Q: What does rev-vdW-DF2 give for a 2D sheet of W3Se4S2?
A: The energy of formation is -0.61 eV/atom.

Q: What does PET-OMat-S (machine-learned potential) give for Cs2InBiBr5Cl [I4mm]?
A: The energy of formation is -1.38 eV/atom.

Q: What does r2SCAN meta-GGA give for marcasite-type RuAs2 [No. 58]?
A: The energy of formation is -0.46 eV/atom.

Task: estimate the r2SCAN meta-GGA result for MoP2 [No. 36].
Answer: energy of formation -0.56 eV/atom

Q: What does revPBE give for FeB-type YPt [Pnma] (remark: doubtful: it includes the strain energy of another functional's geometry)?
A: The energy of formation is -1.22 eV/atom.
Measurements on it find a formation enthalpy of -208 kJ/mol (powder, direct synthesis calorimetry at 1473 K).

Q: What does SevenNet-l3i5 (machine-learned potential) give for MgZnO2 [Cmmm]?
A: The energy of formation is -2.01 eV/atom.

Task: estimate the r2SCAN+rVV10 result for KLaTi2O6 [I-42m].
Answer: energy of formation -3.38 eV/atom

Q: What does rSCAN give for In4Ga2P3Sb3 [No. 5] (remark: doubtful: it includes the strain energy of another functional's geometry)?
A: The energy of formation is -0.28 eV/atom.

Task: estimate the vdW-DF-cx result for a 2D sheet of Hf2ZrSe4Te2 [No. 12] (1-layer slab) (remark: doubtful: it includes the strain energy of another functional's geometry).
Answer: energy of formation -1.12 eV/atom

Q: What does DFT (PBEsol) give for VNbC2 [No. 166] (remark: doubtful: it includes the strain energy of another functional's geometry)?
A: The energy of formation is -0.57 eV/atom.

Task: estimate the DFT (PBE) result for Al7P3Sb4 [No. 5].
Answer: energy of formation -0.34 eV/atom

Q: What does PET-OMAD-S (machine-learned potential) give for GaAlPAs [P3m1]?
A: The energy of formation is -0.43 eV/atom.

Q: What does MACE-MPA-0 (machine-learned potential) give for α-NiS [P63/mmc]?
A: The energy of formation is -0.27 eV/atom.
When it is measured, the formation enthalpy is -92.8 kJ/mol, or -0.481 eV/atom (NiAs type, 298 K).

Q: What does optB88-vdW give for LaNi2Pt3 [No. 65]?
A: The energy of formation is -0.66 eV/atom.

Task: estimate the PET-OMAD-S (machine-learned potential) result for HfZr2N3 [No. 164].
Answer: energy of formation -1.97 eV/atom

Task: estimate the SevenNet-0 (machine-learned potential) result for a 2D sheet of ordered In0.5Ga0.5S.
Answer: energy of formation -0.59 eV/atom